According to PET-OMat-S+D3(BJ) (machine-learned potential), CdHgZnSe₃ [No. 156] has a Hill shear modulus of 16.59 GPa, a Young's modulus E in the Hill approximation of 44.95 GPa, a c11 of 71.96 GPa, a c12 of 41.63 GPa, a c13 of 36.26 GPa and a c33 of 92.09 GPa. At the SCAN level, Sc3Y2Al3N8 [Cm] (on the lattice of Sc3In2Al3N8) shows an electron effective mass m* of 0.49 mₑ. At the WC level, SrLa₂HfO₆ [No. 14] (shear strain of +2.4% between the [001] and [010] directions) shows a computed Eg (direct) of 4.542 eV. At the PBEsol level, SrBiO₂Cl [No. 63] shows an average volume per atom of 19.6 Å^3/atom. According to PBE, MnFeCr₄S₈ [No. 216] (remark: not the ground state) has an electronic DOS in a window of about ±0.4 eV centered on the Fermi energy of 0.454 states/eV per atom, a spin polarisation of the electronic states near the Fermi level of -18.65 % and a max. atomic spin moment ms of 3.953 μB. According to PET-OMAD-S (machine-learned potential), B3 zinc oxide has an average volume per atom of 11.8 Å^3/atom. As measured, ZnO (P63mc) has a volume of 11.90 Å³/atom (293 K, diffraction). At the HSEsol level, ZnSn₃O₄ [No. 107] (uniaxial strain ε = +1% along [001]) (remark: doubtful: the k-points may have missed a band edge, or a crossing of bands) shows a computed Eg (direct) of 2.652 eV. At the PBE level, Cd2SnGeO6 [R3] (+1.6% biaxial strain in the (0001) plane) shows a length of lattice vector a of 5.474 Å, a c lattice constant of 14.98 Å, a calculated density of 6.564 g/cm^3, a ⟨dNN⟩ of 2.036 Å, a minimum first-shell distance around Sn of 2.095 Å and a largest Sn–ligand distance in the first coordination shell of 2.145 Å.